Computed values

Formula; Symmetry; observed; Method; Volume [Å³/atom]
Zr6C5; C2/m; -; r2SCAN; 14.3
K₃InSb₂; No. 72; -; r2SCAN; 40.1
Co₅GaB₂; No. 71; -; r2SCAN; 9.9
Mn₃AlC; No. 221; -; PBEsol; 10.6
Cs2Zn3F8; Cmmm; -; r2SCAN; 14.3
Fe2CoAl; Immm; -; r2SCAN; 11.8
β-TaON; P21/c; volume = 10.76 Å³/atom (diffraction); rev-vdW-DF2; 10.7
Cu2MgIn2S5; Cm; -; HSE06; 21.8
Ca₂ZrO₄; No. 91; -; r2SCANh; 14.8
pyrite-type zinc diselenide; -; -; HSEsol; 20.2
VO2(M1); P21/c; volume = 9.79 Å³/atom (diffraction); r2SCAN; 9.7
ZrSnSe4; P2/m; -; rev-vdW-DF2; 25.9
BiS2; C2/m; -; optB86b-vdW; 23.9
BaSrAuN; No. 63; -; r2SCANh; 25.5
alpha-copper(II) arsenate; No. 14; volume = 11.37 Å³/atom (diffraction); r2SCAN+U; 11.4
TiMo₃N₄; No. 221; -; r2SCAN; 10.1